First-principles data

cubic LuCu5 in F-43m, point defect Pt(Cu) (6-fold site), 1/20 substitution / r²SCAN+SOC (remark: doubtful: it includes the strain energy of another functional's geometry) / substitution energy: -1.24 eV
trigonal WVS2Se2 in P3m1 / optB88-vdW / density of states within about 0.4 eV of the Fermi level: 0.316 states/eV per atom / spin polarisation near the Fermi level: -18.41 % / largest spin moment on one atom: 0.713 μB
chalcopyrite ZnGeP2, (1 1 0) facet, slab thickness = 5.8 Å / DFT-PBE / electron affinity: 5.16 eV [observed: ZnGeP2 (I-42d): electron affinity = 3.58 eV]
tetragonal NbFeZn2 in P4/mmm, (1 1 0) facet, slab thickness = 5.8 Å / DFT-PBEsol / surface energy: 2.03 J/m²
hexagonal SrAgAs in P6_3/mmc, (11-20) facet, slab thickness = 4.4 Å / DFT (LDA) / ionization potential: 4.06 eV
rhombohedral TiRh in R-3m, (11-20) facet, slab thickness = 7.3 Å / vdW-DF-cx (remark: doubtful: it includes the strain energy of another functional's geometry) / surface energy: 2.24 J/m²
tetragonal WGeSi in I4mm, (1 1 0) facet, slab thickness = 4.6 Å / DFT-PBEsol / mean distance to the nearest neighbour: 2.530 Å / distance between the film's outermost nuclei: 2.931 Å / shortest distance between two atoms: 2.479 Å
Ga2AlN3 in I-4m2 / revPBE+D3(BJ) / calculated widest gap near the Fermi level: 2.324 eV / calculated gap between filled and empty levels: 2.324 eV [observed: Ga2AlN3 (alloy, P63mc): band gap = 4.09 eV (film, photoluminescence peak)]
monoclinic TaMoSe4 in Cm, neutral point defect V(Se) (site 1 of 4), 36-atom cell, μi = μi(pure element) / SevenNet-l3i5 (machine-learned potential) (remark: doubtful: it includes the strain energy of another functional's geometry) / formation energy: 2.22 eV
orthorhombic TiSi in Cmmm, (0 1 0) facet, slab thickness = 6.3 Å / DFT-PBE / surface energy: 1.11 J/m²
cubic Si4GeC3 in P-43m, point defect As(Ge), 1/4 substitution / DFT (LDA) (remark: doubtful: it includes the strain energy of another functional's geometry) / substitution energy: -1.28 eV
TiCrO4 in Pmn21 / DFT-PBEsol / net magnetic moment: 0.33 μB per atom